Computed values

With DFT-PBEsol, we obtain for CaTe (P63/mmc) (remark: without LO-TO splitting) a maximum zone-center phonon frequency (no LO-TO splitting) of 251 cm⁻¹.
Calculations on InAlO3 (R-3c) (on the lattice of YAlO3) with DFT-PBEsol (remark: without LO-TO splitting) yield a maximum zone-center phonon frequency (no LO-TO splitting) of 690 cm⁻¹.
Calculations on rhombohedral ordered Sc0.5Ga0.5N (R-3m) (on the lattice of ScInN2) with DFT-PBEsol (remark: without LO-TO splitting) yield a maximum zone-center phonon frequency (no LO-TO splitting) of 526 cm⁻¹.
Calculations on ScTaMn4 (P-6m2) with PET-OMat-S (machine-learned potential) (remark: without LO-TO splitting) yield a maximum zone-center phonon frequency (no LO-TO splitting) of 323 cm⁻¹.
Calculations on hexagonal AlBNP (P-6m2) (-0.75% biaxial strain in the (0001) plane) with PBE+D3(BJ) (remark: without LO-TO splitting) yield a maximum zone-center phonon frequency (no LO-TO splitting) of 1050 cm⁻¹.
Calculations on trigonal ordered Ga0.5Al0.5P (P3m1) with DFT-PBEsol (remark: without LO-TO splitting) yield a maximum zone-center phonon frequency (no LO-TO splitting) of 438 cm⁻¹.
With Stillinger-Weber (force field), we obtain for trigonal ordered Hg0.5Zn0.5S (P3m1) (on the lattice of HgZnSe2) (remark: without LO-TO splitting) a maximum zone-center phonon frequency (no LO-TO splitting) of 386 cm⁻¹.
Calculations on monoclinic Hg10SSe8Te (Cm) with Stillinger-Weber (force field) (remark: without LO-TO splitting) yield a maximum zone-center phonon frequency (no LO-TO splitting) of 329 cm⁻¹.
Calculations on GeSi9 (I-4m2) with GFN1-xTB (tight binding) (remark: without LO-TO splitting) yield a maximum zone-center phonon frequency (no LO-TO splitting) of 440 cm⁻¹.
With PET-OMat-S (machine-learned potential), we obtain for rock salt lanthanum arsenide (at 3 GPa) (remark: without LO-TO splitting) a maximum zone-center phonon frequency (no LO-TO splitting) of 124 cm⁻¹.
With PW91, we obtain for a 2D slab of H2MnO2 (remark: without LO-TO splitting) a maximum zone-center phonon frequency (no LO-TO splitting) of 3654 cm⁻¹.
Measurements on In0.5Ga0.5P (alloy, F-43m) find a highest zone-centre phonon of 372 cm⁻¹ (infrared transmission). Calculations on CuPt-type In0.5Ga0.5P with DFT-PBEsol (remark: without LO-TO splitting) yield a maximum zone-center phonon frequency (no LO-TO splitting) of 351 cm⁻¹.